[DFT (PBEsol)] UBi2O6 (P-3m1), under biaxial strain of +3% in the (0001) plane (remark: doubtful): electron band mass = 4.62 m_0
[AM05] FePt2Zn (Pmmm), spins parallel: V/N = 13.7 Å^3/atom
[DFT (PBEsol)] CoNiAg2 (P-6m2) (remark: doubtful: two programs disagree under PBEsol): enthalpy of formation = 0.38 eV atom⁻¹
[PET-OMat-S (machine-learned potential)] C11b Ti2Pd, +1.5% strain applied along the [001] axis: elastic strain energy = 0.823 meV/atom, uniaxial stress (tension positive) = 1.008 GPa
[DFT (PBEsol)] yttrium phosphate (YPO4) (P6222): enthalpy of formation = -2.93 eV atom⁻¹
[SevenNet-l3i5 (machine-learned potential)] SrCF (C2/m): bulk modulus = 46 GPa
[SCAN+rVV10] Hg2Ge2SeS (Fmm2) (remark: doubtful: it includes the strain energy of another functional's geometry): energy difference ΔE with respect to the Pmm2 ordered configuration = -3.481 meV/atom
[DFT-LDA] VSnO2 (R-3m): near-Fermi-level density of states (DOS, window half-width ≈ 0.2 eV) = 1.024 states/eV per atom, avg. Fermi velocity vF = 1.916 10⁵ m/s, near-EF spin polarization = 89.20 %, highest spin moment of any atom = 1.734 μB
[HSE03] SrMg5P4 (P-3m1): calculated smallest valence-to-conduction band gap at the same k-point = 2.467 eV
[PET-OMat-S (machine-learned potential)] AgZnBi (C2/m): Voigt–Reuss–Hill shear modulus = 14.62 GPa, E_VRH = 40.20 GPa, Voigt-Reuss-Hill Poisson ratio ν_VRH = 0.375, longitudinal acoustic velocity (polycrystalline average) = 2.827 km/s, polycrystalline shear wave velocity = 1.265 km/s, Debye temperature from elastic constants = 149.0 K
[DFT (PBEsol)] Hf2TiVO8 (Pmm2): magnetization M = 0.08 μB per atom
[PBEsol+DMFT] La2Mn2CGe2 (C2/m): largest paramagnetic-state d-shell local moment at long times = 0.710 μB, max. instantaneous d moment = 2.106 μB, quasiparticle mass renormalization = 1.576
[HISS] Rh3Ni3Ru2Al8 (P4/mmm): calculated energy band gap = 0.00 eV
[DFT (PBEsol)] tetragonal strontium hafnate (I4/mcm), -0.75% strain applied along the [110] axis: elastic strain energy = 0.735 meV/atom, uniaxial stress (tension positive) = -2.118 GPa
[DFT (PBEsol)] In4CuO7 (C2/m), at 8 GPa: V/N = 11.4 Å^3/atom
[rigid-ion Morse (force field)] BaMg3Ge8O20 (Pm) (remark: without LO-TO splitting): maximum zone-center phonon frequency (no LO-TO splitting) = 939 cm-1
[DFT (r2SCAN)] AuGa3As2Se2 (P-4m2): enthalpy of formation = -0.40 eV atom⁻¹
[DFT (r2SCAN)] hexagonal tantalum disilicide, under biaxial strain of +0.75% in the (0001) plane: near-Fermi-level density of states (DOS, window half-width ≈ 0.2 eV) = 0.321 states/eV per atom, elastic strain energy = 2.112 meV/atom, average in-plane stress (σxx + σyy)/2 (tensile > 0) = 3.135 GPa
[HSEsol] Hf2SnV2S10 (P-3m1), with the lattice vectors of Hf2SnV2Se10: calculated energy band gap = 0.00 eV
[SevenNet-0 (machine-learned potential)] Ba3SnO4 (Pmm2) (remark: doubtful: it relaxed to a cell whose proportions differ from the given one's by over 8%): bulk modulus = 58 GPa
[DFT (PBEsol)] RhPtAgAl (F-43m) (remark: without LO-TO splitting): maximum zone-center phonon frequency (no LO-TO splitting) = 217 cm-1
[HSE06+D3] carbon dioxide (CO2) (P42/mnm), under 2 GPa: V/N = 12.8 Å^3/atom [experiment: CO2 (Pa-3) at ambient pressure: volume = 14.82 Å³/atom (150 K, diffraction)]
[SOGGA] ScRhSnAl4 (P4/mmm), under biaxial strain of +1% in the (100) plane: V/N = 17.8 Å^3/atom
[DFT (PBEsol)] Ce2FeNiN (P4/mmm): volumetric mass density = 8.118 g/cm³, average nearest-neighbor distance = 2.280 Å, unit-cell edge length a = 4.877 Å, lattice constant c = 3.515 Å, ⟨dNN⟩ (Fe site, 2-fold coordination) = 1.758 Å